Calculations on AlB2-type TaB2 (P6/mmm) (+1.5% biaxial strain in the (0001) plane, other dimensions held) with GGA-PBE yield a mean distance to the nearest neighbour of 2.031 Å, a shortest distance from Ta to its first shell of neighbours of 2.462 Å and a longest distance from Ta to its first shell of neighbours of 2.462 Å.
With GGA-PBEsol, we obtain for trigonal MoN₂Ta (No. 164) a volume of 10.2 Å³ per atom.
With GGA-PBEsol, we obtain for monoclinic Li₂NbO₆Ta (No. 5) (+2.4% [010] uniaxial strain) a volume of 12.1 Å³ per atom.
In experiments on C6Li (P6/mmm), the highest zone-centre phonon is 1595 cm⁻¹ (Raman). Calculations on stage-1 C₆Li with GGA-PBE (remark: without LO-TO splitting) yield a top optical phonon of 1404 cm⁻¹.
Calculations on cubic CdLa (No. 221) (keeping the LaZn lattice) with GGA-PBEsol yield a mean distance to the nearest neighbour of 3.194 Å and a mean distance from the Cd site to its 8 nearest neighbours of 3.194 Å.
With PBE0, we obtain for orthorhombic CrLuO₃ (remark: not the ground state) a net moment of 0.60 μB per atom.
Calculations on triclinic Na₄O₄Sn (No. 2) with GGA-PBE yield a lattice constant a of 5.950 Å, a lattice constant b of 5.963 Å, a lattice constant c of 8.970 Å, a density of 3.255 g/cm³, a mean distance to the nearest neighbour of 2.154 Å and a shortest distance from O to its first shell of neighbours of 1.970 Å.
Calculations on cubic BiLi₃ with PBEsol0 yield a theoretical smallest direct gap of 2.264 eV.
In the lab, unstrained MoGe2 (Pnma) shows a volume of 15.65 Å³/atom (diffraction). Calculations on MoGe2 (Pnma) (-3% biaxial strain in the (001) plane) with GGA-PBEsol yield a volume of 14.8 Å³ per atom.
Calculations on tetragonal AlGaN₅Sc₃ (No. 107) with MACE-MPA-0+D3(BJ) (machine-learned potential) yield a lowest optical phonon at the zone centre (negative if imaginary) of 60.62 cm⁻¹.
With GGA-PBE, we obtain for Ge3Si2C (I-4m2) a shear modulus (Hill average) of 65.33 GPa, a Young's modulus (Hill average) of 157.9 GPa, an elastic constant C11 of 178.6 GPa, an elastic constant C12 of 34.67 GPa, an elastic constant C13 of 55.53 GPa and an elastic constant C33 of 164.6 GPa.
Calculations on rhombohedral AlAs₂Ga₄P₃ (No. 160) with GGA-PBEsol yield a hole mass (harmonic mean over directions) of 0.167 m_e.